Computed values

Q: What does r2SCAN give for Mg2SrH6(11-20) surface (space group P-31m) (film 10.2 angstroms in thickness) (remark: doubtful: the cells may differ in a second way, such as a distortion that only some of them made, so their differences needn't come from the stated change)?
A: The electron affinity is 2.26 eV.

Task: estimate the vdW-DF2 result for Hg2NaRbBr6(11-20) surface (space group R-3) (film 3.6 angstroms in thickness) (remark: doubtful: the cells may differ in a second way, such as a distortion that only some of them made, so their differences needn't come from the stated change).
Answer: electron affinity 3.96 eV

Task: estimate the r2SCAN result for lithium gallium oxide(110) surface (space group I-42d) (film 4.7 angstroms in thickness).
Answer: electron affinity 3.04 eV

As measured, SnSe (orthorhombic (GeS-type, Pnma)) has an electron affinity of 4.03 eV ((100) face, photoemission plus optical absorption).
Task: estimate the PBEsol result for an ultrathin sheet of tin(II) selenide (space group P21/m) (2-layer) (remark: doubtful: the cells may differ in a second way, such as a distortion that only some of them made, so their differences needn't come from the stated change).
Answer: electron affinity 3.63 eV